With PBEsol, we obtain for Ru<sub>4</sub>Co<sub>7</sub>Ni in P3m1 a formation energy of 0.12 eV atom⁻¹. With rev-vdW-DF2, we obtain for ZrSSe in Pnma (remark: doubtful: it includes the strain energy of another functional's geometry) a formation energy of -1.50 eV atom⁻¹. Calculations on Cs<sub>2</sub>RbScF<sub>6</sub> in Fm-3m with r2SCAN yield a formation energy of -3.57 eV atom⁻¹. Calculations on ScFe<sub>4</sub>Ga<sub>4</sub>Al<sub>4</sub> in I4/mmm with PET-OMat-S (machine-learned potential) yield a formation energy of -0.36 eV atom⁻¹. Calculations on Ra<sub>2</sub>SrPo<sub>3</sub> in P-3m1 with TM (remark: doubtful: it includes the strain energy of another functional's geometry) yield a formation energy of -1.50 eV atom⁻¹. With MS1, we obtain for SrScCuTe3 in P21/m (remark: doubtful: it includes the strain energy of another functional's geometry) a formation energy of -1.19 eV atom⁻¹. Calculations on Ca<sub>2</sub>Mn<sub>3</sub>ReO<sub>16</sub> in Cm with PBEsol (remark: doubtful: it includes the strain energy of another functional's geometry) yield a formation energy of -1.74 eV atom⁻¹. Calculations on SnSiGe<sub>2</sub>C in Cm with PBEsol yield a formation energy of 0.47 eV atom⁻¹. With r2SCAN, we obtain for CaPd<sub>2</sub>In<sub>7</sub> in I4/mmm a formation energy of -0.47 eV atom⁻¹. Calculations on Co<sub>7</sub>Ni<sub>2</sub> in P-31m with PET-OMat-S (machine-learned potential) yield a formation energy of 0.01 eV atom⁻¹. With r2SCAN, we obtain for Ti<sub>6</sub>CuTe<sub>2</sub> in P-62m a formation energy of -0.42 eV atom⁻¹. With BLYP, we obtain for α-silicon nitride in P31c (remark: doubtful: it includes the strain energy of another functional's geometry) a formation energy of -0.99 eV atom⁻¹. Experimentally, it has a formation enthalpy of -828.7 kJ/mol (powder, 298.15 K, fluorine combustion calorimetry).